Relaxed structures from a DFT study of Ba on Cd's site in CdSe (P63mc)

They can include metastable forms and reference structures, such as a clean host or a free molecule. Learned potentials proposed many of the starting structures, and made any amorphous part.

A periodic cell (BaCd23Se24), relaxed in r2SCAN+rVV10:
48
Lattice="8.6326 0 -7.0431 -4.3163 7.476 -7.0431 4.3163 7.476 7.0431" pbc="T T T"
Cd 4.327 5 -10.545
Cd 6.459 8.741 -10.547
Cd 2.214 8.76 -10.54
Se 4.345 4.992 -7.906
Se 2.221 8.704 -7.91
Se 6.454 8.778 -7.916
Cd 8.602 9.989 -7.053
Cd 2.181 6.237 -7.044
Cd 6.425 6.334 -6.971
Cd 4.315 9.947 -6.979
Cd 0.121 9.967 -6.962
Cd 6.395 13.576 -6.961
Se 4.392 2.53 -4.444
Se 8.657 2.507 -4.394
Se -2.192 6.263 -4.433
Se 2.219 6.271 -4.405
Se 4.335 9.976 -4.352
Se 8.581 10.003 -4.416
Se 6.507 6.252 -4.344
Se 0.026 9.956 -4.337
Se 6.471 13.722 -4.342
Cd 0.008 5.126 -3.587
Cd 10.7 8.664 -3.65
Cd 4.345 4.992 -3.505
Cd 8.663 4.969 -3.49
Cd 2.197 8.738 -3.454
Cd 0.015 12.461 -3.5
Cd 4.328 12.455 -3.458
Cd 6.475 8.734 -3.444
Se 10.253 8.389 -1.09
Se 2.548 1.052 -0.994
Se -0.016 5.393 -0.985
Se 8.573 4.906 -0.862
Se 4.309 4.951 -0.871
Se -0.019 12.489 -0.863
Se 6.341 8.698 -0.807
Se 2.175 8.808 -0.812
Se 4.379 12.391 -0.816
Ba -0.114 2.411 -0.46
Cd 6.464 6.196 0
Cd 2.216 6.299 -0.025
Cd 8.497 9.981 -0.021
Cd 2.202 13.621 -0.018
Cd 4.289 9.975 0.194
Se 2.181 6.174 2.598
Se 6.494 6.188 2.641
Se 4.331 9.979 2.862
Cd 6.616 8.684 3.449

A periodic cell (BaCd23Se24, charge +2), relaxed in r2SCAN+rVV10 with forces of up to 0.14 eV/Å left:
48
Lattice="8.6326 0 -7.0431 -4.3163 7.476 -7.0431 4.3163 7.476 7.0431" pbc="T T T"
Cd 6.368 8.521 -10.626
Se -1.374 8.203 -8.221
Se 6.34 8.891 -8.025
Se 4.338 4.913 -7.889
Se 2.49 8.813 -7.927
Cd 2.225 6.323 -7.125
Cd 6.337 6.396 -7.077
Cd 8.571 9.906 -7.093
Se 7.036 1.465 -7.019
Cd 0.304 9.801 -6.962
Cd 4.499 2.477 -6.941
Cd 4.438 10.246 -6.858
Cd 6.471 13.73 -6.78
Se 8.184 2.246 -4.991
Se -2.441 6.126 -4.519
Se 2.151 6.332 -4.471
Se 4.186 2.517 -4.36
Se 6.298 6.246 -4.433
Se -0.159 9.879 -4.378
Se 8.497 9.876 -4.401
Se 4.227 9.935 -4.28
Se 6.286 13.624 -4.188
Cd -0.108 5.198 -3.827
Cd 8.465 5.154 -3.58
Cd 4.181 4.99 -3.49
Cd -0.112 12.362 -3.471
Cd 6.234 1.194 -3.408
Cd 2.038 8.717 -3.363
Cd 6.351 8.686 -3.388
Cd 8.47 12.34 -3.446
Cd 4.187 12.343 -3.231
Se -0.052 5.937 -1.273
Se 8.676 5.138 -0.957
Se -0.16 12.437 -0.863
Se 4.129 4.837 -0.842
Se 6.675 8.604 -0.763
Ba 1.043 3.116 -0.71
Se 2.355 9.046 -0.732
Se 4.417 12.354 -0.623
Cd 6.364 6.063 -0.066
Cd 2.206 6.538 -0.114
Cd 2.075 13.511 -0.088
Cd 4.677 9.934 0.282
Se 2.089 6.101 2.533
Se 6.392 5.93 2.575
Cd 2.121 8.681 2.962
Se 4.37 9.958 3.007
Cd 6.546 8.388 3.346

A periodic cell (BaCd47Se48), relaxed in r2SCAN+rVV10:
96
Lattice="0 0 14.0861 12.9489 7.476 0 0 14.9521 0" pbc="T T T"
Cd 2.206 6.332 0.044
Cd 8.467 9.956 0.04
Cd 2.237 13.605 0.037
Cd 10.741 13.82 0.041
Cd 4.432 17.44 0.048
Cd 10.691 21.054 0.041
Cd 4.265 9.96 0.056
Cd 8.606 17.407 0.056
Se 6.477 6.231 2.624
Se 6.46 13.707 2.627
Se 12.943 17.435 2.627
Se 2.143 6.226 2.678
Se 10.782 6.247 2.673
Se 4.304 9.971 2.684
Se 8.644 9.957 2.671
Se 12.943 9.967 2.68
Se 2.157 13.721 2.672
Se 10.799 13.702 2.676
Se 4.306 17.436 2.682
Se 8.629 17.439 2.684
Cd 4.326 4.992 3.506
Cd 8.622 4.988 3.525
Cd 2.142 8.722 3.534
Cd 6.472 8.713 3.513
Cd 4.314 12.47 3.534
Cd 8.614 12.467 3.494
Cd 6.469 16.186 3.535
Cd 10.795 16.198 3.536
Cd 12.944 19.921 3.491
Cd 2.125 1.264 3.579
Cd 10.819 8.74 3.595
Cd 12.945 12.426 3.577
Se 4.321 4.994 6.147
Se 8.614 12.47 6.136
Se 12.947 19.922 6.133
Se 2.135 1.254 6.23
Se 8.598 4.978 6.163
Se 2.136 8.735 6.171
Se 6.451 8.702 6.152
Se 10.792 8.728 6.241
Se 12.941 12.439 6.228
Se 4.328 12.46 6.17
Se 6.477 16.179 6.172
Se 10.79 16.217 6.173
Cd 4.331 2.503 7
Cd 2.167 6.24 7.009
Cd 4.307 9.965 7.029
Cd 8.588 9.982 6.991
Cd 2.152 13.683 7.006
Cd 10.766 13.718 7.001
Cd 8.623 17.444 7.048
Cd 10.779 21.145 6.987
Cd 6.46 6.23 7.077
Cd 6.476 13.699 7.072
Cd 12.94 17.457 7.072
Cd 12.942 9.966 7.174
Se 4.349 2.533 9.64
Se 2.204 6.24 9.646
Se 8.568 10.019 9.628
Se 2.135 13.654 9.643
Se 10.733 13.719 9.641
Se 10.799 21.108 9.625
Se 6.482 6.239 9.714
Se 4.311 9.963 9.667
Se 6.457 13.711 9.709
Se 8.622 17.446 9.682
Se 12.941 17.433 9.709
Se 12.937 9.965 9.869
Cd 10.665 8.654 10.406
Cd 12.941 12.58 10.488
Cd 2.259 16.14 10.477
Cd 4.327 4.992 10.598
Cd 2.166 8.716 10.554
Cd 6.467 8.736 10.574
Cd 4.296 12.447 10.551
Cd 8.613 12.473 10.598
Cd 6.465 16.211 10.564
Cd 10.77 16.191 10.558
Cd 8.639 19.933 10.576
Cd 12.943 19.919 10.6
Se 10.237 8.409 12.991
Se 12.945 12.884 13.092
Se 2.547 15.976 13.079
Se 4.284 4.968 13.238
Se 6.349 8.7 13.206
Se 2.142 8.79 13.193
Se 4.367 12.388 13.19
Se 8.665 12.437 13.24
Se 6.528 16.151 13.201
Se 10.759 16.276 13.196
Se 8.547 19.842 13.209
Se 12.941 19.983 13.242
Ba 12.846 9.895 13.636
Cd 6.46 6.226 14.066
Cd 6.478 13.675 14.07
Cd 12.928 17.468 14.07

A periodic cell (BaCd23Se24), relaxed in DD-RSH-CAM:
48
Lattice="8.6326 0 -7.0431 -4.3163 7.476 -7.0431 4.3163 7.476 7.0431" pbc="T T T"
Cd 4.327 5 -10.545
Cd 6.459 8.741 -10.547
Cd 2.214 8.76 -10.54
Se 4.345 4.992 -7.906
Se 2.221 8.704 -7.91
Se 6.454 8.778 -7.916
Cd 8.602 9.989 -7.053
Cd 2.181 6.237 -7.044
Cd 6.425 6.334 -6.971
Cd 4.315 9.947 -6.979
Cd 0.121 9.967 -6.962
Cd 6.395 13.576 -6.961
Se 4.392 2.53 -4.444
Se 8.657 2.507 -4.394
Se -2.192 6.263 -4.433
Se 2.219 6.271 -4.405
Se 4.335 9.976 -4.352
Se 8.581 10.003 -4.416
Se 6.507 6.252 -4.344
Se 0.026 9.956 -4.337
Se 6.471 13.722 -4.342
Cd 0.008 5.126 -3.587
Cd 10.7 8.664 -3.65
Cd 4.345 4.992 -3.505
Cd 8.663 4.969 -3.49
Cd 2.197 8.738 -3.454
Cd 0.015 12.461 -3.5
Cd 4.328 12.455 -3.458
Cd 6.475 8.734 -3.444
Se 10.253 8.389 -1.09
Se 2.548 1.052 -0.994
Se -0.016 5.393 -0.985
Se 8.573 4.906 -0.862
Se 4.309 4.951 -0.871
Se -0.019 12.489 -0.863
Se 6.341 8.698 -0.807
Se 2.175 8.808 -0.812
Se 4.379 12.391 -0.816
Ba -0.114 2.411 -0.46
Cd 6.464 6.196 0
Cd 2.216 6.299 -0.025
Cd 8.497 9.981 -0.021
Cd 2.202 13.621 -0.018
Cd 4.289 9.975 0.194
Se 2.181 6.174 2.598
Se 6.494 6.188 2.641
Se 4.331 9.979 2.862
Cd 6.616 8.684 3.449

A periodic cell (BaCd23Se24), relaxed in HSE06:
48
Lattice="8.6326 0 -7.0431 -4.3163 7.476 -7.0431 4.3163 7.476 7.0431" pbc="T T T"
Cd 4.327 5 -10.545
Cd 6.459 8.741 -10.547
Cd 2.214 8.76 -10.54
Se 4.345 4.992 -7.906
Se 2.221 8.704 -7.91
Se 6.454 8.778 -7.916
Cd 8.602 9.989 -7.053
Cd 2.181 6.237 -7.044
Cd 6.425 6.334 -6.971
Cd 4.315 9.947 -6.979
Cd 0.121 9.967 -6.962
Cd 6.395 13.576 -6.961
Se 4.392 2.53 -4.444
Se 8.657 2.507 -4.394
Se -2.192 6.263 -4.433
Se 2.219 6.271 -4.405
Se 4.335 9.976 -4.352
Se 8.581 10.003 -4.416
Se 6.507 6.252 -4.344
Se 0.026 9.956 -4.337
Se 6.471 13.722 -4.342
Cd 0.008 5.126 -3.587
Cd 10.7 8.664 -3.65
Cd 4.345 4.992 -3.505
Cd 8.663 4.969 -3.49
Cd 2.197 8.738 -3.454
Cd 0.015 12.461 -3.5
Cd 4.328 12.455 -3.458
Cd 6.475 8.734 -3.444
Se 10.253 8.389 -1.09
Se 2.548 1.052 -0.994
Se -0.016 5.393 -0.985
Se 8.573 4.906 -0.862
Se 4.309 4.951 -0.871
Se -0.019 12.489 -0.863
Se 6.341 8.698 -0.807
Se 2.175 8.808 -0.812
Se 4.379 12.391 -0.816
Ba -0.114 2.411 -0.46
Cd 6.464 6.196 0
Cd 2.216 6.299 -0.025
Cd 8.497 9.981 -0.021
Cd 2.202 13.621 -0.018
Cd 4.289 9.975 0.194
Se 2.181 6.174 2.598
Se 6.494 6.188 2.641
Se 4.331 9.979 2.862
Cd 6.616 8.684 3.449

A periodic cell (BaCd23Se24), relaxed in DD-RSH-CAM with forces of up to 0.12 eV/Å left:
48
Lattice="8.6326 0 -7.0431 -4.3163 7.476 -7.0431 4.3163 7.476 7.0431" pbc="T T T"
Cd 4.35 4.98 -10.56
Cd 6.48 8.785 -10.552
Cd 2.198 8.777 -10.508
Se 4.345 4.974 -7.916
Se 2.215 8.672 -7.888
Se 6.442 8.762 -7.919
Cd 2.168 6.187 -7.053
Cd 8.596 9.971 -7.078
Cd 4.306 9.929 -6.979
Cd 0.11 9.96 -6.987
Cd 6.356 13.55 -6.963
Cd 6.396 6.318 -6.948
Se 8.646 2.511 -4.38
Se 4.39 2.552 -4.431
Se -2.192 6.293 -4.416
Se 2.218 6.273 -4.417
Se 0.047 9.974 -4.353
Se 4.343 10.002 -4.353
Se 8.586 10.001 -4.436
Se 6.514 6.287 -4.325
Se 6.493 13.741 -4.339
Cd 0.006 5.153 -3.584
Cd 10.697 8.658 -3.648
Cd 4.347 5.026 -3.508
Cd 8.675 4.974 -3.509
Cd 2.218 8.735 -3.482
Cd 0.002 12.466 -3.49
Cd 4.344 12.483 -3.465
Cd 6.474 8.774 -3.421
Se 10.293 8.393 -1.07
Se 2.551 1.026 -1.004
Se -0.037 5.394 -0.981
Se 4.309 4.947 -0.877
Se 8.555 4.882 -0.878
Se 6.352 8.703 -0.782
Se 2.167 8.798 -0.837
Se 4.359 12.367 -0.82
Se -0.031 12.491 -0.849
Ba -0.088 2.394 -0.437
Cd 2.217 6.291 -0.053
Cd 6.468 6.189 0
Cd 8.532 9.974 -0.011
Cd 2.204 13.605 0.011
Cd 4.267 9.955 0.195
Se 2.187 6.18 2.576
Se 6.492 6.189 2.642
Se 4.322 9.999 2.875
Cd 6.614 8.685 3.439
